Calculated properties

* (100)-oriented Ga3As2P surface [#119], 6.0 Å film: PBE0@PBE calculated bandgap energy 1.6 eV
* (0001)-oriented corundum-type In2O3 surface [#167], 7.4 Å film: revPBE (remark: doubtful: it includes the strain energy of another functional's geometry) surface energy per unit area 0.9 J/m²
* SiCO4 [#20], Al substituting for C, 1 in 4: vdW-DF-cx (remark: doubtful: it includes the strain energy of another functional's geometry) energy of substitution -2.7 eV
* CuAuAgSn [#216]: r²SCAN+rVV10 (remark: doubtful: it includes the strain energy of another functional's geometry) formation energy referenced to the Fm-3m phases of Cu2AgSn and Au2AgSn 33.86 meV/atom
* (010)-oriented Al4P2AsSb surface [#8], 8.1 Å film: PBE electron affinity χ 4.2 eV
* wurtzite ZnSe [#186]: PBEsol atomic volume 22 Å3/atom [experimental value: volume 22.39 Å³/atom (diffraction)]
* double perovskite Sr2MgWO6 [#87]: r2SCAN calculated largest eigenvalue gap in the neighborhood of the Fermi level 3.460 eV, calculated electronic gap between occupied and empty levels 3.460 eV [experimental value: optical gap 3.6 eV (onset of absorption, approximate)]
* K3Li [#225]: PBEsol calculated bandgap energy 0.0 eV
* (11-20)-oriented In3P2Sb surface [#156], 4.4 Å film: HSE06 calculated lowest direct band-gap energy E_dir 2.381 eV
* Mg [#166], neutral vacancy (site 2 of 2), 27-atom cell, from the pure elements: LAK (remark: doubtful: it includes the strain energy of another functional's geometry) formation energy E_f 1.0 eV
* (11-20)-oriented RuPdSi4 surface [#166], 4.0 Å film: r2SCAN D(E) averaged from about 0.2 eV below to about 0.2 eV above E_F 0.267 states/eV per atom
* NbWSe4 [#31], two-dimensional crystal, 1 layer: PBE+D3(BJ) D(E) averaged from about 0.2 eV below to about 0.2 eV above E_F 0.454 states/eV per atom
* BeF2 [#180], Au substituting for Be, 1 in 9: PBEsol calculated largest eigenvalue gap in the neighborhood of the Fermi level 2.773 eV, calculated electronic gap between occupied and empty levels 0.746 eV
* orthorhombic SrH2: SevenNet-l3i5 (machine-learned potential) ΔE_f -0.5 eV atom⁻¹ [experimental value: formation enthalpy -177 kJ/mol (α, PbCl2 type, 298 K)]
* (110)-oriented HfZrCN surface [#123], 9.2 Å film: PBE E_vac − E_F 3.0 eV
* Ta3CN2 [Amm2], (010) surface, 9.0 Å film: r2SCAN ⟨d_NN⟩ 2.037 Å, distance between the top and bottom atomic planes of the slab 8.124 Å, minimum atomic pair distance r_min 1.958 Å
* (100)-oriented tetragonal rutile VO2 surface, 9.1 Å film: PBEsol (remark: doubtful) E_vac − E_F 5.7 eV [experimental value: VO2 (P21/c): work function 4.81 eV]
* LaScTa2O8 [#8]: HSE06 calculated bandgap energy 4.9 eV
* MgZn2Te3 [#156]: r2SCAN calculated largest eigenvalue gap in the neighborhood of the Fermi level 1.950 eV, calculated electronic gap between occupied and empty levels 1.950 eV
* Pd4SeO3 [#121]: MACE-MPA-0 (machine-learned potential) atomic volume 15 Å3/atom
* (111)-oriented Rb2OsBr6 surface [#225], 11.9 Å film: CHGNet 0.3.0 (machine-learned potential) surface energy per unit area 0.0 J/m²
* CuO [P42/mmc], N substituting for O, 25% N: LDA (VWN) D(E) averaged from about 0.4 eV below to about 0.4 eV above E_F 0.461 states/eV per atom
* SnSeTe, two-dimensional crystal: RPBE+D3 E_vac − E_F 5.1 eV
* HgZnSe2 [P3m1]: PET-OMat-S (machine-learned potential) bulk modulus K 47 GPa